Crystal & Symmetry & System & Method & Volume per atom [Å^3/atom] & lab value \\
\hline
HCdOCl & P6$_3$mc, no. 186 & - & MACE-MPA-0 (machine-learned potential) & 16.1 & volume 14.87 Å³/atom (diffraction) \\
Sn$_3$Si & P3m1, no. 156 & - & GFN1-xTB (tight binding) & 30.7 & - \\
half-Heusler NiMnSb & F$\bar{4}$3m, no. 216 & - & SevenNet-0 (machine-learned potential) & 17.3 & volume 17.35 Å³/atom (diffraction) \\
RhNi$_2$Al$_3$ & P$\bar{3}$m1, no. 164 & - & RPBE & 13.0 & - \\
TiTa$_2$NbCo$_8$ & R3m, no. 160 & -1.6% [0001] uniaxial strain & MACE-MPA-0 (machine-learned potential) & 12.6 & - \\
CaC2-type BaO$_2$ & - & +1.5% [110] uniaxial strain & DFT (PBE) & 17.1 & unstrained BaO2 (I4/mmm): volume 16.52 Å³/atom (diffraction) \\
Cd$_3$InAlO$_6$ & R3m, no. 160 & - & DFT (PBEsol) & 13.7 & - \\
Cd$_3$ZnS$_4$ & Cm, no. 8 & +1.2% [100] uniaxial strain & optB88-vdW & 24.7 & - \\
Li$_2$CdZnP$_2$ & R3m, no. 160 & - & PET-OMat-S (machine-learned potential) & 17.5 & - \\
ZrWSn$_2$S$_8$ & C2/m, no. 12 & - & r2SCAN meta-GGA & 23.5 & - \\
wurtzite GaSb & P63mc & -1.5% uniaxial strain along [0001] & vdW-DF-cx & 29.3 & - \\
PbZrO$_3$ & Amm2, no. 38 & (001) biaxial strain, ε = -0.8% & DFT (PBEsol) & 14.4 & unstrained PbZrO3 (Amm2): volume 14.36 Å³/atom (diffraction) \\